crystal, symmetry, system, theory, remark, result, lab value
CaHOBr, P63mc, -, HSE06, -, atomic volume 18 Å³/atom, -
monoclinic magnesium vanadium oxide (MgVO₂), "C2/m, No. 12", -, PBEsol+DMFT, -, computed electronic band gap 2.7 eV, -
trigonal Al₂NP, "P3m1, No. 156", at 1.5 GPa, r²SCAN, without LO-TO splitting, ω_max(Γ) 783 cm⁻¹, -
tetragonal Ga₂AlPAs₂, "I-4m2, No. 119", -, r²SCAN, -, directionally averaged hole effective mass (harmonic mean) 0.205 m_0, -
B2 CoFe, "Pm-3m, No. 221", -2.4% biaxial strain in the (110) plane, PBEsol, -, lowest zone-center optical phonon frequency (negative if imaginary) 249.4 cm⁻¹, -
rhombohedral In₂Al₂NSb₃, "R3m, No. 160", -, GAM, -, computed electronic band gap 0.0 eV, -
monoclinic nitrogen, "C2/c, No. 15", "+2% uniaxial strain along [001], other dimensions held", vdW-DF-cx, -, computed Eg (direct) 7.383 eV, "N2 (Pa-3): optical gap 8.5 eV (film, 6 K, VUV absorption)"
312 MAX phase Ti₃C₂Ge, -, -0.8% biaxial strain in the (0001) plane, r²SCAN, -, average DOS within approximately ±0.4 eV of the Fermi level 0.308 states/eV per atom; strain energy per atom 2.131 meV per atom; average in-plane stress (tensile positive) -3.456 GPa, -
trigonal tantalum niobium vanadium nitride (Ta₃NbVN₅), "P3m1, No. 156", -, r2SCAN+SOC, -, average DOS within approximately ±0.2 eV of the Fermi level 0.045 states/eV per atom, -
monoclinic Ta₅Rh intermetallic, "C2/m, No. 12", -, r2SCAN+rVV10, -, average DOS within approximately ±0.2 eV of the Fermi level 0.548 states/eV per atom, -
tetragonal Zr₃Sc₃Ru₂Pd₄ intermetallic, "I4/mmm, No. 139", +1.6% biaxial strain in the (110) plane, HSE06, -, computed electronic band gap 0.0 eV, -
HfSe, P-6m2, -, r2SCAN+rVV10, -, atomic volume 19 Å³/atom, -
orthorhombic indium aluminum antimonide (InAl₂Sb₃), "Imm2, No. 44", -, PET-OMAD-S (machine-learned potential), without LO-TO splitting, ω_max(Γ) 304 cm⁻¹, -
Ti2Pt3, C2/m, -, PBEsol, -, Debye temperature from elastic constants 324.3 K, -
trigonal HfZr₂SiC₄, "P3m1, No. 156", +0.75% biaxial strain in the (11-20) plane, r²SCAN, without LO-TO splitting, ω_max(Γ) 757 cm⁻¹, -
rhombohedral Cs₃Ga₃SbAs₂H₃, "R3, No. 146", -, PBEsol, doubtful, "relative permittivity εr (electronic contribution, averaged over directions) 9.080; orientationally averaged refractive index in the long-wavelength limit 3.013", -